According to HSEsol, monoclinic AgAu7CuSn2 in Cm (uniaxial strain ε = -2.25% along [100]) has a calculated band gap of 0.0 eV.
At the HSE06 level, orthorhombic VRuCoPt in Pmmm shows a calculated band gap of 0.0 eV.
At the r2SCAN level, cubic KBaAs in F-43m shows a calculated band gap of 1.3 eV.
At the PBEsol level, Cd3Hg2ZnTe6 in P3m1 (remark: doubtful: the gap is so narrow that the bands may be crossed or inverted) shows a calculated band gap of 0.1 eV.
At the HSE06@PBE level, a sheet of PtO2 shows a calculated band gap of 3.3 eV.
Experimentally, NaScTe2 (R-3m) has a band gap of 1.2 eV (powder, optical absorption). At the HSE06 level, hexagonal NaScTe2 in P63/mmc shows a calculated band gap of 1.4 eV.
At the r2SCAN level, monoclinic WPO4F in C2/c (-1% (001) biaxial strain) shows a calculated band gap of 0.0 eV.
At the HSE12 level, orthorhombic Co2Sn3Pb in Fmm2 (same cell size and shape as Rh2Sn3Pb) shows a calculated band gap of 0.0 eV.